ordered Hf₀.₅Ti₀.₅Si₀.₅Ge₀.₅ [P2₁/m, #11]; optB88-vdW; volume 16.9 Å³ per atom
Sr₂FeTaO₆ [P4/mmm, #123], +3% biaxial strain in the (001) plane, other dimensions held; HSE; net moment 0.50 μB per atom
CuAu-ordered In₀.₅Ga₀.₅P [P-4m2, #115], +2.4% biaxial strain in the (001) plane; mBJ; hole mass (harmonic mean over directions) 0.337 m_e
V2CoIrSi2 [P-4m2]; SevenNet-0 (machine-learned potential); bulk modulus 182 GPa
Sc4ZrFe5 [P4/mmm], at 6 GPa; PBEsol+SOC; density of states within about 0.2 eV of the Fermi level 1.163 states/eV per atom; largest spin moment on one atom 1.600 μB; largest orbital moment on one atom, in size 0.056 μB
Ga₄Al₃P₃Sb₄ [R3m, #160], -1.6% biaxial strain in the (0001) plane; HSE; calculated smallest direct gap 0.163 eV
Ti4GaC2O [P-6m2]; MACE-MPA-0 (machine-learned potential); volume 11.9 Å³ per atom
C₈H₆BrN₃O₂ [P-1, #2], at 4 GPa; r²SCAN+D3(BJ) (remark: doubtful: two programs disagree under rVV10); lattice constant b 9.204 Å; shortest distance from N to its first shell of neighbours 1.049 Å
Hf₃PbO [Cmcm, #63], -1% biaxial strain in the (010) plane; r²SCAN (remark: doubtful); energy relative to the unstrained cell 2.238 meV/atom
BeSiAs₂ [Amm2, #38]; GGA-PBEsol; bulk modulus 79 GPa
C₂₆H₁₈Se₂ [P-1, #2], at 0.5 GPa; rVV10 (remark: doubtful: the cell isn't fully relaxed); mean electron mass 7.14 electron masses
güggenite (MgCu₂O₃); PET-MAD-S 1.6 (machine-learned potential); volume 9.9 Å³ per atom [experiment: volume 9.94 Å³/atom (diffraction)]
TaNb₂W₄Ru [R-3m, #166]; HSE12s; density of states within about 0.2 eV of the Fermi level 0.381 states/eV per atom
ordered Mo₀.₇₅W₀.₂₅Se₃ [Cm, #8]; rev-vdW-DF2; energy of formation -0.07 eV per atom
Co3NiAl6 [Amm2]; PET-OMat-S (machine-learned potential); shear modulus (Hill average) 57.10 GPa; Young's modulus (Hill average) 151.2 GPa; Poisson's ratio (Hill average) 0.324; longitudinal speed of sound in a polycrystal 6.446 km/s; transverse speed of sound in a polycrystal 3.291 km/s; elastic Debye temperature 472.8 K
Ir₃CuAl₄ [I4/mmm, #139], I4/mmm order with 42% unlike pairs; GGA-PBEsol; energy of formation -0.75 eV per atom
Cs₃FeO₄ [I4/mmm, #139]; HSE03; volume 23.4 Å³ per atom
PtPdFe₃ [I4mm, #107]; GGA-PBEsol; volume 12.8 Å³ per atom
ZrCo₅ [F-43m, #216], -2.4% uniaxial strain along [111]; r²SCAN; net moment 1.26 μB per atom
RbCl₂ [I4/mmm, #139], -1.5% biaxial strain in the (110) plane; GGA-PBEsol; hole mass (harmonic mean over directions) 1.103 m_e; energy relative to the unstrained cell 1.313 meV/atom; mean in-plane stress, positive in tension -0.430 GPa
Gd₂Mn₂O₇ [C2/m, #12], -3.6% uniaxial strain along [100]; r²SCAN; density of states within about 0.4 eV of the Fermi level 0.220 states/eV per atom; spin polarisation near the Fermi level 100 %; largest spin moment on one atom 6.778 μB; energy relative to the unstrained cell 7.231 meV/atom; uniaxial stress, positive in tension -4.060 GPa
Po [P3₂21, #154]; PET-MAD-S 1.6 (machine-learned potential); lowest optical phonon at the zone centre (negative if imaginary) 50.58 cm⁻¹
YRh₂Al₂ [I4/mmm, #139], on the lattice of YCo2Al2; vdW-DF-cx; density of states within about 0.2 eV of the Fermi level 0.524 states/eV per atom
LiO2Cl [P42/ncm]; HSE06+D3(BJ); calculated band gap 4.30 eV
AuCu3-type PuAl₃; r²SCAN+SOC; density of states within about 0.4 eV of the Fermi level 0.932 states/eV per atom; largest spin moment on one atom 5.003 μB; largest orbital moment on one atom, in size 1.628 μB
Fe4Rh5Zn [P4/mmm]; MACE-MPA-0 (machine-learned potential); volume 13.8 Å³ per atom
InGaSb2 [Cmmm]; GGA-PBEsol; density of states within about 0.2 eV of the Fermi level 0.514 states/eV per atom
Co₂Sn₃ [P6₃/mmc, #194]; LDA; density of states within about 0.2 eV of the Fermi level 0.793 states/eV per atom
Ni₄Al [I4/m, #87]; GGA-PBEsol; volume 10.8 Å³ per atom
CrPt₅P [P4/mmm, #123], spins parallel; r²SCAN; density of states within about 0.4 eV of the Fermi level 0.655 states/eV per atom; spin polarisation near the Fermi level 63.32 %; largest spin moment on one atom 3.430 μB
CdPb₄S₄Se [R3m, #160]; r²SCAN; lattice constant a 4.181 Å; lattice constant c 51.23 Å; density 7.377 g/cm³; mean distance to the nearest neighbour 2.926 Å; shortest distance from Pb to its first shell of neighbours 2.966 Å; longest distance from Pb to its first shell of neighbours 3.059 Å
PdAu₆Sn [I4/mmm, #139]; OFR2; volume 17.3 Å³ per atom